{"compound": "Co5 Ir1 Ti6", "space_group": "Immm", "system": "-2% uniaxial deformation along [010]", "method": "HSE06 hybrid DFT", "volume [Å³ per atom]": 13.8}
{"compound": "C1 Cd1 Hf2 Mn1", "space_group": "P4/mmm", "method": "GAM", "remark": "doubtful: a missing or small moment may come from starting with too little spin, or none", "volume [Å³ per atom]": 15.8}
{"compound": "Mn1 Pd4 Sc5", "space_group": "P4/mmm", "system": "ferromagnetic (110) planes stacked antiferromagnetically", "method": "r2SCAN meta-GGA", "volume [Å³ per atom]": 18.4}
{"compound": "Hf1 Te2", "space_group": "P63mc", "system": "biaxially strained by +0.8% in the (0001) plane", "method": "rev-vdW-DF2", "volume [Å³ per atom]": 30.7}
{"compound": "Co1 Ge1 O3", "space_group": "R32", "observed": "Co1 Ge1 O3 (C2/c): volume 11.11 Å³/atom (diffraction)", "method": "r²SCAN+rVV10", "volume [Å³ per atom]": 9.7}
{"compound": "Ca3 O4 Sr1", "space_group": "Pm-3m", "method": "rSCAN", "volume [Å³ per atom]": 14.7}
{"compound": "Ag5 Ta1 Zn4", "space_group": "P4/mmm", "method": "r²SCAN-L", "volume [Å³ per atom]": 16.3}
{"compound": "TlInSe", "space_group": "C2/m", "system": "+1% biaxial strain in the (001) plane", "method": "DFT (PBEsol)", "volume [Å³ per atom]": 28.4}
{"compound": "Au5Zn3", "space_group": "P4/mmm", "system": "+1.5% biaxial strain in the (001) plane", "method": "r²SCAN+D4", "volume [Å³ per atom]": 16.1}
{"compound": "Ga6 In1 Sb7", "space_group": "R3", "method": "HSE06 hybrid DFT", "volume [Å³ per atom]": 29.7}
{"compound": "ZrIrNiSn", "space_group": "R3m", "system": "+1.2% uniaxial strain along [11-20]", "method": "r2SCAN meta-GGA", "remark": "doubtful", "volume [Å³ per atom]": 16.6}
{"compound": "BaCuPS4", "space_group": "I-4", "method": "HSE06 hybrid DFT", "volume [Å³ per atom]": 26.7}
{"compound": "scheelite-type KTcO4", "system": "biaxially strained by +0.8% in the (001) plane", "observed": "unstrained KTcO4 (I41/a): volume 16.99 Å³/atom (diffraction)", "method": "DFT (PBEsol)", "volume [Å³ per atom]": 16.9}
{"compound": "Sb3 Sn1", "space_group": "R-3m", "system": "-2% uniaxial deformation along [11-20]", "method": "r2SCAN meta-GGA", "volume [Å³ per atom]": 30.5}
{"compound": "In5GaAlP7", "space_group": "R3m", "system": "+2.4% biaxial strain in the (0001) plane", "method": "r2SCAN meta-GGA", "volume [Å³ per atom]": 25.0}
{"compound": "YSc2In3N6", "space_group": "Cm", "method": "DFT (PBEsol)", "volume [Å³ per atom]": 12.4}
{"compound": "B4 Ti3 V1", "space_group": "Cm", "method": "r2SCAN meta-GGA", "volume [Å³ per atom]": 10.2}
{"compound": "In2 S1 Te1", "space_group": "Ima2", "system": "biaxially strained by -1.2% in the (001) plane", "method": "DFT (PBEsol)", "volume [Å³ per atom]": 27.3}
{"compound": "Cl6 Cr1 Cs2 In1", "space_group": "Fm-3m", "method": "HSE06 hybrid DFT", "remark": "not the ground state", "volume [Å³ per atom]": 31.4}
{"compound": "CaPb3Ge2O8", "space_group": "C2", "system": "-0.5% uniaxial strain along [010]", "method": "HSE06 hybrid DFT", "volume [Å³ per atom]": 15.5}
{"compound": "Cu2 In2 Ni1 Pd1 Zr2", "space_group": "P-4m2", "method": "PET-OMat-S (machine-learned potential)", "volume [Å³ per atom]": 16.8}
{"compound": "AgAlSe2", "space_group": "P-4m2", "system": "+1.5% biaxial strain in the (001) plane", "observed": "unstrained AgAlSe2 (I-42d): volume 23.83 Å³/atom (diffraction)", "method": "r²SCAN+D3(BJ)", "volume [Å³ per atom]": 24.5}
{"compound": "Ag6 Au1", "space_group": "R-3m", "system": "at p = 5 GPa", "method": "OFR2", "volume [Å³ per atom]": 16.3}
{"compound": "O3 Pb1 Ti1", "space_group": "R-3c", "observed": "O3 Pb1 Ti1 (P4mm): volume 12.62 Å³/atom (298 K, diffraction)", "method": "DFT (PBEsol)", "volume [Å³ per atom]": 12.1}